crystal  space group  system  functional  remark  calculated band gap [eV]  experimental value
half-Heusler VRuSb  -  -  GW (G₀W₀@r²SCAN)  -  0.6  -
Ag<sub>2</sub>CdSiTe<sub>4</sub>  I-42m  (100) surface plane, 12.5 Å thick  r2SCAN  -  1.0  -
MnBiO<sub>4</sub>  -  (110)-cut slab, ca. 8 Å thick, in the ordered crystal's own setting, outermost O sites occupied by S  HSE06  -  0.0  -
C54 titanium digermanide  Fddd  (010) surface plane, 10.7 Å thick  r²SCAN+rVV10  -  0.0  bulk TiGe2 (Fddd): band gap 0 eV (metallic, no gap)
TiNi<sub>2</sub>Ga  P4/mmm  -  HSE06  -  0.0  -
Sn5S8Se2  C2/m  sheet, 1 layer  rVV10  -  0.8  bulk SnS1.6Se0.4 (alloy, P-3m1): optical gap 1.9 eV (300 K, piezoreflectance)
MgYPd<sub>2</sub>  P4/mmm  (110) surface plane, 4.8 Å thick  r²SCAN+D3(BJ)  -  0.0  -
Zr<sub>2</sub>MoGe<sub>2</sub>  P4/mbm  -  rev-vdW-DF2  -  0.0  -
Pb<sub>4</sub>SnS<sub>4</sub>Te  R3m  (11-20) surface plane, 6.3 Å thick  PBEsol  doubtful: the cells may differ in a second way, such as a distortion that only some of them made, so their differences needn't come from the stated change  0.4  -
CaSc<sub>4</sub>Ga<sub>5</sub>  P4/mmm  (110) surface plane, 4.8 Å thick  HSE06  -  0.0  -
CdHg<sub>2</sub>Te<sub>3</sub>  I-4m2  -  HISS  -  0.7  -
BaLaNO  R3m  (11-20) surface plane, 7.5 Å thick  HSE06  -  1.6  -
Mg<sub>4</sub>La<sub>2</sub>NiAu  Amm2  -  HSE06  -  0.0  -
SrPdRuGe<sub>2</sub>  I-4m2  (100) surface plane, 6.3 Å thick  r²SCAN+SOC  -  0.0  -
RbNbCl<sub>6</sub>  R-3  -  HSE06  -  3.4  -
lonsdaleite (carbon)  P6<sub>3</sub>/mmc  -  PBEsol  -  3.0  C (diamond, Fd-3m): band gap 5.45 eV (undoped)
Cd<sub>5</sub>ZnTe<sub>6</sub>  P31m  (10-10) surface plane, 20.4 Å thick  r2SCAN  -  1.6  -
PtAg8  I4/mmm  (001) surface, 6.0 Å film  HISS  -  0.0  -
ordered Ta<sub>0.2</sub>Nb<sub>0.8</sub>Ru  P4/m  (110) surface plane, 10.1 Å thick  HISS  -  0.0  -
Lu8O8H7F  R3m  -  HSE06  -  4.3  -
SrAu<sub>2</sub>Al<sub>2</sub>  P4/nmm  -  HSE06  -  0.0  -
CoNi<sub>4</sub>  I4/m  -  LDA  -  0.0  -
Cu2CdGeS4  I-42m  (100) surface, 13.6 Å film  LDA  -  0.6  bulk Cu2CdGeS4 (orthorhombic, Pmn21): band gap 2.05 eV
Nb<sub>2</sub>V<sub>2</sub>C<sub>3</sub>  C2/m  (001) surface plane, 5.0 Å thick  SOGGA  -  0.0  -
Co<sub>4</sub>PdPt<sub>4</sub>Ni<sub>4</sub>  I4/m  -  r2SCAN  -  0.0  -
ordered Mg<sub>0.5</sub>Hg<sub>0.5</sub>Te  P3m1  -  SCAN  -  0.3  -
RbScS<sub>2</sub>  R-3m  -  HISS  -  3.3  -
PtNi<sub>2</sub>Cu<sub>3</sub>  P-6m2  -  HISS  -  0.0  -
KLiCrO<sub>4</sub>  I-4  (100) surface plane, 11.0 Å thick  HSE06  -  4.2  -
Sc<sub>5</sub>IrNi<sub>4</sub>  P4/mmm  (110) surface plane, 6.6 Å thick  HSE06  -  0.0  -
Sn<sub>2</sub>Ge<sub>8</sub>SeS<sub>5</sub>Te<sub>4</sub>  Amm2  -  r2SCAN  -  0.2  -
CdS  Pmmn  (010) surface, 12.7 Å film  PBEsol  -  1.5  bulk CdS (P63mc): band gap 2.58 eV (at 1.3 K)